First-principles data

Q: What does r2SCAN+D3(BJ) give for HfS8Sn2Ta (space group No. 12)?
A: The lattice constant a is 24.40 Å, the lattice constant b is 3.569 Å and the lattice constant c is 6.201 Å.

Task: estimate the HSE06 result for InNaSe2 (space group No. 166).
Answer: lattice constant a 3.991 Å, lattice constant c 20.99 Å, density 5.087 g/cm³, mean distance to the nearest neighbour 2.833 Å and mean distance from In to its 6 nearest neighbours 2.768 Å
As measured, InNaSe2 (R-3m) has a = 3.972, c = 20.89 Å (powder, X-ray diffraction).

Q: What does PBEsol give for Pd12Bi11AsSb4 (space group P1)?
A: The lattice constant a is 8.055 Å, the lattice constant b is 8.131 Å and the lattice constant c is 11.97 Å.

Task: estimate the r2SCAN result for AlC2Ta3 MAX phase.
Answer: lattice constant a 3.087 Å and lattice constant c 19.20 Å
Experimentally, it has a = 3.09, c = 19.135 Å (293 K, diffraction).

Q: What does r2SCAN give for the point defect Ru_Co in CoGaMnTa (space group No. 216) (substituted fraction x = 1/8)?
A: The lattice constant a is 5.921 Å, the mean distance from the doped site to its 8 nearest neighbours is 2.591 Å and the change in volume per atom is 1.194 %.

Q: What does HSE06 give for the point defect Au_Ge (4-fold site) in monoclinic CaGe2O5 (substituted fraction x = 1/8)?
A: The lattice constant a is 6.465 Å, the lattice constant b is 9.008 Å, the lattice constant c is 6.941 Å and the change in volume per atom is 1.834 %.

Q: What does r2SCAN give for Zn substituting for Ga (site 2 of 2) in Ga3BP4 (space group P-4m2) (1 in 12)?
A: The lattice constant a is 3.647 Å, the lattice constant c is 10.74 Å, the mean distance from the doped site to its 4 nearest neighbours is 2.313 Å and the change in volume per atom is -0.446 %.

Task: estimate the r2SCAN result for the point defect In_Sb in Ga3Hf3Sb3Ti7 (space group No. 189) (substituted fraction x = 1/6).
Answer: lattice constant a 7.962 Å, lattice constant c 5.363 Å, mean distance from the doped site to its 11 nearest neighbours 2.898 Å and change in volume per atom 0.211 %

Task: estimate the r2SCAN result for the point defect Ge_Ga (site 3 of 4) in Ga3PSb2 (space group No. 146) (substituted fraction x = 1/24).
Answer: lattice constant a 7.226 Å, lattice constant c 20.59 Å, mean distance from the doped site to its 4 nearest neighbours 2.581 Å and change in volume per atom 0.513 %

Task: estimate the r2SCAN result for BaGaGe2Pd (space group No. 42).
Answer: lattice constant a 6.459 Å, lattice constant b 6.454 Å, lattice constant c 10.49 Å, density 6.968 g/cm³, mean distance to the nearest neighbour 2.731 Å and mean distance from Ga to its 5 nearest neighbours 2.712 Å

Q: What does r2SCAN give for the point defect B_Ga (site 6 of 6) in AsGa6In2P7 (space group No. 160) (substituted fraction x = 1/18)?
A: The lattice constant a is 3.924 Å, the lattice constant c is 77.29 Å, the mean distance from the doped site to its 4 nearest neighbours is 2.099 Å and the change in volume per atom is -1.942 %.

Q: What does r2SCAN give for MoNi9Ti2 (space group No. 123)?
A: The lattice constant a is 3.578 Å and the lattice constant c is 10.79 Å.

Task: estimate the HSE06 result for potassium hexafluorozirconate (space group No. 15).
Answer: lattice constant a 6.594 Å, lattice constant b 11.55 Å and lattice constant c 6.997 Å
Experiment gives K2ZrF6 (C2/c) a = 6.566, b = 11.444, c = 6.942 Å (295 K, synchrotron powder X-ray diffraction, on the paper's own axes).

Q: What does r2SCAN give for Al3AuNi4 (space group No. 123)?
A: The lattice constant a is 3.908 Å and the lattice constant c is 6.431 Å.

Task: estimate the r2SCAN+D3(BJ) result for SSe2 (space group No. 5).
Answer: lattice constant a 7.348 Å, lattice constant b 4.492 Å and lattice constant c 4.807 Å

Q: What does r2SCAN give for CSiTaV (space group No. 164)?
A: The lattice constant a is 3.085 Å and the lattice constant c is 12.12 Å.

Task: estimate the r2SCAN result for the point defect Si_Ge (4-fold site) in CuGe2Zr (space group No. 129) (substituted fraction x = 1/16).
Answer: lattice constant a 3.779 Å, lattice constant c 9.205 Å, mean distance from the doped site to its 4 nearest neighbours 2.387 Å and change in volume per atom -0.377 %

Task: estimate the HSE06 result for As substituting for N (next to 1 P) in Zn2PN3 (space group Cmc21) (1 in 18).
Answer: lattice constant a 9.545 Å, lattice constant b 5.555 Å, lattice constant c 4.961 Å, mean distance from the doped site to its nearest neighbour 2.128 Å and change in volume per atom 4.597 %

Task: estimate the r2SCAN result for the point defect Cu_Hg in AgGaHg2Te4 (space group No. 121) (substituted fraction x = 1/8).
Answer: lattice constant a 6.384 Å, lattice constant c 12.65 Å, mean distance from the doped site to its 4 nearest neighbours 2.582 Å and change in volume per atom -2.461 %

Task: estimate the r2SCAN result for the point defect Al_Pt in CuFePdPt (space group No. 119) (substituted fraction x = 1/8).
Answer: lattice constant a 3.905 Å, lattice constant c 7.109 Å, mean distance from the doped site to its 12 nearest neighbours 2.667 Å and change in volume per atom -0.223 %

Q: What does PBEsol give for the point defect Cl_Se (site 1 of 6) in Cs2P2Se6Zn (space group No. 2) (substituted fraction x = 1/24)?
A: The lattice constant a is 7.644 Å, the lattice constant b is 7.639 Å, the lattice constant c is 12.54 Å, the mean distance from the doped site to its nearest neighbour is 2.639 Å and the change in volume per atom is -0.049 %.

Task: estimate the r2SCAN result for Co substituting for Cr in ScMoCr4 (space group F-43m) (25% Co).
Answer: lattice constant a 6.840 Å, mean distance from the doped site to its 6 nearest neighbours 2.470 Å and change in volume per atom -2.382 %

Task: estimate the r2SCAN result for Cl substituting for N in γ-Ge3N4 (space group Fd-3m) (12.5% Cl).
Answer: lattice constant a 8.547 Å, mean distance from the doped site to its 4 nearest neighbours 2.501 Å and change in volume per atom 12.19 %

Task: estimate the PBEsol result for a (10-10) thin film of Sb2TeY3 (approx. thickness: 11 Å, orientation: {211} (parent cubic basis)).
Answer: lattice constant a 4.324 Å, lattice constant b 10.57 Å, mean distance to the nearest neighbour 2.960 Å and height between the outermost atoms 10.14 Å